{"formula": "Mn16O31Cl", "sg": "Fmm2", "xc": "r2SCAN+U", "magnetic moment [μ_B/atom]": 0.0}
{"formula": "Ta2Te3", "sg": "P63/mmc", "case": "no spin", "xc": "r2SCAN+rVV10", "formation energy from the elements [eV atom⁻¹]": -0.2}
{"formula": "Ta24W7Co", "sg": "Fmmm", "xc": "DFT (r2SCAN)", "bulk elastic modulus [GPa]": 221}
{"formula": "Na2ZnSnS4", "sg": "I-4", "xc": "r2SCAN+rVV10", "volume per atom [Å³/atom]": 24}
{"formula": "BaMg2Zn3", "sg": "Cmcm", "xc": "DFT (r2SCAN)", "volume per atom [Å³/atom]": 24}
{"formula": "Cd2SnSe4", "sg": "I-4", "case": "wavelength: 589", "xc": "HSE06 with independent particles", "HSE06 high-frequency dielectric constant in the independent-particle approximation": 6.54}
{"formula": "ZnAlAsS", "sg": "Pmn2_1", "xc": "the study of doping limits (r2SCAN+rVV10, against HSE06's band edges)", "p-type Fermi level limit above Ev [eV]": 0.30, "depth of the n-type pinning level below the bottom of the conduction band [eV]": 0.94, "minimum of the electron and hole doping limits [eV]": 0.30}
{"formula": "LiCuIn2Te4", "sg": "I-4", "xc": "HSE06+D3", "formation energy from the elements [eV atom⁻¹]": -0.5}
{"formula": "HfRh", "sg": "Pm-3m", "xc": "r2SCAN+rVV10", "formation energy from the elements [eV atom⁻¹]": -0.9, "lab value": "formation enthalpy -0.9929 eV/atom (experimental value quoted from Topor and Kleppa)"}
{"formula": "Tl2Ca3Br8", "sg": "C2/m", "xc": "a hybrid's calculation of manganese's light (HSE06 ΔSCF on r2SCAN+U's structure, scaled to measurement)", "emission energy Eem of Mn²⁺ [eV]": 1.992}
{"formula": "Hf4ZrN5 (001) surface", "sg": "I4/m", "xc": "DFT (r2SCAN)", "work function φ [eV]": 2.1}
{"formula": "ScTaC", "sg": "Pmmn", "xc": "DFT (r2SCAN)", "volume per atom [Å³/atom]": 15}
{"formula": "Hf6InN", "sg": "R-3", "xc": "DFT (r2SCAN)", "magnetic moment [μ_B/atom]": 0.0}
{"formula": "orthorhombic Ba2SiO4", "sg": "Pnma", "xc": "hybrid DFT (HSE06)", "calculated direct gap Eg^dir [eV]": 6.42, "calculated Eg (with SOC) [eV]": 6.42, "mass per unit volume [g/cm³]": 5.43, "formation energy ΔEcp relative to the most competing phases [meV atom⁻¹]": -67, "lab value": "density 5.4 g/cm³"}
{"formula": "K2Zn3SiP4", "sg": "Ibam", "xc": "hybrid DFT (HSE06)", "calculated direct gap Eg^dir [eV]": 1.60, "mass per unit volume [g/cm³]": 3.21, "formation energy ΔEcp relative to the most competing phases [meV atom⁻¹]": 16}
{"formula": "LiTiVO4", "sg": "Imma", "xc": "r2SCAN+U+rVV10", "formation energy from the elements [eV atom⁻¹]": -2.8}
{"formula": "β-Al2Te3 (001) surface", "xc": "r2SCAN+rVV10", "surface energy σ [J m-2]": 0.1}
{"formula": "LaCo2Ga5", "sg": "Immm", "xc": "DFT (r2SCAN)", "mass per unit volume [g/cm³]": 7.48, "formation energy ΔEcp relative to the most competing phases [meV atom⁻¹]": 25, "cohesion energy [eV atom⁻¹]": 3.86, "electronic density of states at the Fermi level N(EF) [per eV per atom]": 0.49}
{"formula": "Rb2Hg3Se4", "sg": "Ibam", "xc": "hybrid DFT (HSE06)", "calculated direct gap Eg^dir [eV]": 2.22}
{"formula": "ZrTi4N6", "sg": "Cmcm", "case": "H in an interstitial position (H_i)", "xc": "DFT (r2SCAN)", "H–host binding energy for a single guest atom [eV]": -0.47, "partial atomic volume of a single added H atom [Å3]": 2.2, "net cell magnetic moment change ΔM for one added H atom [μ_B]": 0.00}
{"formula": "Zr3CoGa3", "sg": "Cmcm", "case": "(010) surface, slab: large", "xc": "DFT (r2SCAN)", "r²SCAN adsorption energy of F [eV]": -2.376}
{"formula": "Ra3Ga2O6", "sg": "I4/mmm", "xc": "DFT (r2SCAN)", "volume per atom [Å³/atom]": 17}
{"formula": "Lu2Rh3Ge (11-23) surface", "sg": "R-3m", "xc": "DFT (r2SCAN)", "work function φ [eV]": 3.9}
{"formula": "Cs4ZnP2", "sg": "R-3m", "xc": "DFT (r2SCAN)", "calculated direct gap Eg^dir [eV]": 1.46}
{"formula": "Ti6C5H", "sg": "C2/m", "xc": "DFT (r2SCAN)", "calculated band gap Eg [eV]": 0.0}
{"formula": "Pt9Ag17Sb", "sg": "R3m", "case": "(11-20) surface", "xc": "DFT (r2SCAN)", "surface energy σ [J m-2]": 1.2}
{"formula": "La3AuO", "sg": "Pnma", "xc": "DFT (r2SCAN)", "magnetic moment [μ_B/atom]": 0.0}
{"formula": "TlCuHfSe3", "sg": "Cmcm", "xc": "r2SCAN+rVV10", "volume per atom [Å³/atom]": 23}
{"formula": "Ba2AuInO4", "sg": "P4/mmm", "xc": "r2SCAN+rVV10", "mass per unit volume [g/cm³]": 7.42, "formation energy ΔEcp relative to the most competing phases [meV atom⁻¹]": 5, "cohesion energy [eV atom⁻¹]": 4.93}
{"formula": "Ho2Se3", "sg": "Fddd", "xc": "r2SCAN+rVV10", "bulk elastic modulus [GPa]": 49}
{"formula": "Mn10Si3Sb3 (10-12) surface", "sg": "P-62m", "xc": "DFT (r2SCAN)", "work function φ [eV]": 4.2}
{"formula": "Ag2ZnGeSeS3", "sg": "Cm", "xc": "r2SCAN+rVV10", "minimum directional electron effective mass [m_e]": 0.15, "electron effective mass in the heaviest direction [m_e]": 0.22, "interband spacing to the next-higher band at the electron band edge [eV]": 1.95, "smallest splitting between the lowest and next conduction bands near the conduction band minimum [eV]": 1.84, "energy separation between the CBM and the opposite-spin conduction band edge [eV]": 0.00, "hole effective mass in the lightest direction [m_e]": 0.37}